PBE predicts that Al2Ga2P3As [Amm2] has an a of 3.937 Å, a length of lattice vector b of 7.871 Å, a unit-cell edge length c of 11.11 Å, a mass per unit volume of 3.484 g/cm3, a mean NN distance of 2.394 Å and a minimum distance from Al to its nearest neighbors of 2.375 Å. Stillinger-Weber (force field) predicts that Cd3STe2 [I-4m2] (-1% biaxial strain in the (100) plane) has a volume per atom of 30.4 Å³/atom. PBEsol predicts that zinc-blende ZnS [F-43m] (uniaxially strained by +1.5% along [111]) (remark: without LO-TO splitting) has a maximum zone-center phonon frequency (no LO-TO splitting) of 278 1/cm. When unstrained ZnS (F-43m) is measured, the highest zone-centre phonon is 277 cm⁻¹ (Raman scattering at room temperature). GW (G0W0@PBE) predicts that antifluorite dipotassium telluride (shear strain of +1.8% between the [001] and [110] directions) has a calculated band gap E_g of 3.63 eV. PBE predicts that CoAsO3 [R3c] (remark: doubtful: the gap is so narrow that the bands may be crossed or inverted) has a calculated E_g (direct) of 0.423 eV. WC gives HfZr2NbO8 [Pmm2] (+3.6% biaxial strain in the (001) plane) a calculated band gap E_g of 0.00 eV. rev-vdW-DF2 predicts that Sn3ZnO4 [P4mm] has a volume per atom of 17.7 Å³/atom. HSE06@PBE predicts that BP [P-6m2] has a calculated E_g (direct) of 1.239 eV. In experiments on BP (F-43m), the smallest direct gap is 4.25 eV (film, photo- and electroreflectance). PBEsol gives ZnMgSiO4 [I212121] (shear strain of +4.5% between the [010] and [100] directions) an E_strained − E_unstrained of 4.484 meV per atom and a shear stress τ of 2.810 GPa. PBEsol gives CaCu5-type Ni5Y (+3% biaxial (0001) strain at constant perpendicular cell length) a mean NN distance of 2.491 Å, a minimum distance from Y to its nearest neighbors of 2.860 Å and a maximum distance from Y to its first-shell neighbors of 3.151 Å. HSE06@PBE gives hexagonal cadmium(II) sulfide (uniaxially strained by +2% along [11-20]) a calculated band gap E_g of 2.08 eV. In the lab, unstrained CdS (hexagonal, P63mc) shows a band gap of 2.42 eV. PBEsol gives In3PSb2 [P3m1] a mass per unit volume of 5.450 g/cm3, a mean NN distance of 2.682 Å, an a of 4.458 Å, a unit-cell edge length c of 10.95 Å and a mean P-site bond distance (CN = 4) of 2.638 Å. rigid-ion Morse (force field) gives cuprite (dicopper oxide) (+2.4% biaxial (001) strain at constant perpendicular cell length) (remark: without LO-TO splitting) a maximum zone-center phonon frequency (no LO-TO splitting) of 614 1/cm. In the lab, unstrained Cu2O (cuprite, Pn-3m) shows a highest zone-centre phonon of 605 cm⁻¹ (single crystal, infrared reflectance with Kramers-Kronig transformation). rSCAN predicts that CoB [Pnma] (+1.2% uniaxial strain along [010]) (remark: doubtful) has a D(E) averaged from about 0.2 eV below to about 0.2 eV above E_F of 0.183 states/eV per atom. PBEsol gives Cd3SeTe2 [I-4m2] (uniaxially strained by -2.4% along [100]) a calculated E_g (direct) of 0.378 eV. PBEsol gives beta-ZnPd [P4/mmm] (ε = +2% along [100], all other strain components zero) a D(E) averaged from about 0.2 eV below to about 0.2 eV above E_F of 0.228 states/eV per atom, an average v_F of 10.28 10⁵ m/s, an E_strained − E_unstrained of 4.055 meV per atom and a stress along the uniaxial loading direction (positive for tension) of 4.805 GPa. PBE+D3(BJ) predicts that AlBP2 [P-3m1] has a D(E) averaged from about 0.2 eV below to about 0.2 eV above E_F of 0.316 states/eV per atom. PBE predicts that a two-dimensional (2D) nanosheet of cobalt dibromide (keeping the CoCl2 lattice) has a net magnetization of 0.99 μB/atom. PBEsol gives NbTiO4 [P-4m2] (3 GPa) a (V − V_0)/V_0 of -1.690 %. LAK predicts that T1-phase sodium niobium oxide (remark: doubtful: it includes the strain energy of another functional's geometry) has a formation energy per atom of -2.70 eV per atom. Measurements on NaNbO3 (orthorhombic perovskite, Pbcm) find a formation enthalpy of -1299 kJ/mol (powder, 298 K, oxide melt solution calorimetry with thermochemical cycle). PBE gives ReMoS3Se [P3m1] a D(E) averaged from about 0.2 eV below to about 0.2 eV above E_F of 0.499 states/eV per atom, an electron spin polarization in an energy window around E_F of 16.63 % and a maximum site-projected spin moment of 0.392 μB. PBE predicts that NbTiC2 [P4/mmm] has a volume per atom of 10.7 Å³/atom. SevenNet-0 (machine-learned potential) gives Si5C3Ge2 [I-4m2] (-1.5% (001) biaxial strain) (remark: doubtful: it relaxed to a cell whose proportions differ from the given one's by over 8%) an E_strained − E_unstrained of 2.983 meV per atom and a mean in-plane stress σ_∥ (positive = tensile) of -2.225 GPa. HSEsol gives rutile VO2 [P42/mnm] a maximum site-projected spin moment of 0.828 μB. PBE predicts that Ga12CoTb2 [P4/nbm] has a volume per atom of 18.5 Å³/atom. PBE predicts that Cd4S3Se [P3m1] has a volume per atom of 26.8 Å³/atom. optB88-vdW predicts that PbZn3Te4 [P3m1] has a hole effective mass (harmonic mean over directions) of 0.359 m_0. PBEsol predicts that wurtzite SiGe [P63mc] (+2.4% biaxial (11-20) strain at constant perpendicular cell length) has a mean NN distance of 2.430 Å, a minimum distance from Ge to its nearest neighbors of 2.430 Å and a maximum distance from Ge to its first-shell neighbors of 2.469 Å. PBE+D3(BJ) predicts that indium monobismuthide [P4/nmm] (uniaxially strained by +2.4% along [001]) (remark: doubtful: the pseudopotential, basis or grid may have caused an error; without LO-TO splitting) has a maximum zone-center phonon frequency (no LO-TO splitting) of 126 1/cm. PBE predicts that hafnium titanate [P-421m] (-2.4% (110) biaxial strain) has a volume per atom of 11.3 Å³/atom. PBE predicts that Ni2Fe3 [Immm] has a calculated band gap E_g of 0.00 eV. LDA gives Ge2Sc2Te5 [P-3m1] a calculated E_g (direct) of 0.647 eV.